Simulation summary

Q: What does LDA give for N substituting for C (4-fold site) in rhombohedral Al4C3 [R-3m] (under -1.5% of biaxial strain in the (0001) plane, 1 in 12) (remark: doubtful)?
A: The net spin moment of the cell is 0.004 μB and the largest spin moment on one atom is 0.000 μB.

Task: estimate the PET-OMAD-S+D3(BJ) (machine-learned potential) result for the alpha-quartz germanium oxide (0001) surface [P3₂21, No. 154] (7.6 Å film).
Answer: surface energy 1.10 J/m2

Task: estimate the LDA result for Ca₃AsCl₃ [Pm-3m, No. 221].
Answer: calculated widest gap near the Fermi level 1.588 eV and calculated gap between filled and empty levels 1.588 eV

Task: estimate the GFN1-xTB (tight binding) result for P substituting for S (next to 2 Nb and 1 W) in NbWS2Se2 [Cm] (1 in 12).
Answer: density of states within about 0.4 eV of the Fermi level 0.673 states/eV per atom

Task: estimate the PBEsol result for ordered In₀.₅Ga₀.₅N [P-4m2, No. 115].
Answer: lattice constant a 3.334 Å and lattice constant c 4.777 Å

Q: What does r2SCAN give for a two-dimensional crystal of carbon [Fmmm, No. 69] (2 layers)?
A: The work function is 4.24 eV.
Measurements on C (graphene, P63/mmc) find a work function of 4.5 eV (monolayer, UPS).

Q: What does HSE06@PBE give for ZnSiN2 [P3m1]?
A: The calculated band gap is 2.25 eV.

Q: What does PBEsol give for the 2H-copper indium oxide (11-20) surface (6.6 Å film)?
A: The ionization energy is 4.71 eV.

Q: What does PBE give for In3Ga3P2Sb4 [P2]?
A: The lattice constant a is 6.170 Å, the lattice constant b is 6.230 Å and the lattice constant c is 9.785 Å.

Q: What does LDA give for the SnGe₄Se₂Te₃ (010) surface [Cm, No. 8] (4.1 Å film) (remark: doubtful: it includes the strain energy of another functional's geometry)?
A: The surface energy is 0.35 J/m2.

Task: estimate the HSE03 result for a neutral vacancy on the Se sublattice (VSe) in a sheet of ordered AlSe₀.₅S₀.₅ (36-atom cell) (remark: doubtful).
Answer: electron affinity 4.20 eV

Q: What does MACE-MPA-0+D3(BJ) (machine-learned potential) give for a neutral Zr vacancy (4-fold site) in Zr3Ge3N8 [R-3m] (28-atom cell, from the pure elements)?
A: The formation energy is 8.38 eV.